{"compound": "In6WO12", "space_group": "R-3, #148", "system": "uniaxial strain ε = -3.6% along [0001]", "method": "r2SCAN", "volume [Å³/atom]": 12.2, "expt.": "unstrained In6WO12 (R-3): volume 12.19 Å³/atom (diffraction)"}
{"compound": "YHfPt4Zn2", "space_group": "P-6m2, #187", "method": "BEEF-vdW", "volume [Å³/atom]": 18.4}
{"compound": "barium orthosilicate (Ba2SiO4)", "space_group": "Fddd, #70", "method": "SCAN+rVV10", "volume [Å³/atom]": 17.2, "expt.": "Ba2SiO4 (Pnma): volume 15.84 Å³/atom (diffraction)"}
{"compound": "manganese aluminum (MnAl)", "space_group": "Cmcm, #63", "method": "r2SCAN", "volume [Å³/atom]": 14.3}
{"compound": "Pt2Te2ClF3", "space_group": "P1, #1", "method": "vdW-DF3-opt1", "volume [Å³/atom]": 19.3}
{"compound": "MoRhCu", "space_group": "Imm2, #44", "method": "r2SCAN-L", "volume [Å³/atom]": 13.8}
{"compound": "BaSrLaNbO6", "space_group": "Cm, #8", "method": "r2SCAN+D3(BJ)-ATM", "volume [Å³/atom]": 15.6}
{"compound": "Sr3InO", "space_group": "Pm-3m, #221", "system": "(001) plane strained biaxially by -1%", "method": "rev-vdW-DF2", "volume [Å³/atom]": 27.8}
{"compound": "RuCo3Al4", "space_group": "P4/mmm", "method": "HSE06", "volume [Å³/atom]": 11.7}
{"compound": "ThCr2Si2-type BaRu2As2", "space_group": "I4/mmm", "method": "PBEsol", "volume [Å³/atom]": 20.7}
{"compound": "magnesium germanium nitride (MgGeN2)", "space_group": "I-42d, #122", "method": "MACE-MPA-0 (machine-learned potential)", "volume [Å³/atom]": 12.2}
{"compound": "Ba2IrCu", "space_group": "R3m, #160", "method": "PBEsol", "volume [Å³/atom]": 33.5}
{"compound": "Ti2SiC", "space_group": "P4/mmm, #123", "method": "HSE06", "volume [Å³/atom]": 13.1}
{"compound": "K2ScO6Cl", "space_group": "Fm-3m, #225", "method": "PBEsol", "volume [Å³/atom]": 11.0}
{"compound": "YCuTe2", "space_group": "P3m1, #156", "method": "LDA", "volume [Å³/atom]": 26.5}
{"compound": "BaMgCu2P2", "space_group": "P-3m1", "system": "+0.5% biaxial strain in the (11-20) plane", "method": "r2SCAN", "volume [Å³/atom]": 18.9}